{"compound": "C4H5F3O3", "space_group": "No. 2", "method": "HSE06+D3", "remark": "doubtful: two programs disagree under rVV10", "lattice parameter b [angstrom]": 5.961, "cell length c [angstrom]": 9.476, "observed": "a = 5.863, b = 5.987, c = 9.609 Å (single crystal, 100 K, single-crystal X-ray diffraction, on the paper's own axes)"}
{"compound": "C18H16S2", "space_group": "P21/c", "system": "at 3 GPa", "method": "r²SCAN+D3(BJ)", "remark": "doubtful: two programs disagree under rVV10", "lattice parameter b [angstrom]": 7.355, "cell length c [angstrom]": 7.408}
{"compound": "LiO2I", "space_group": "No. 63", "method": "rev-vdW-DF2", "remark": "doubtful", "lattice parameter b [angstrom]": 7.306}
{"compound": "KCNTe", "space_group": "No. 57", "method": "DFT (PBEsol)", "remark": "doubtful", "lattice parameter b [angstrom]": 6.856, "d_avg (Te site to first-shell neighbours) [angstrom]": 2.023}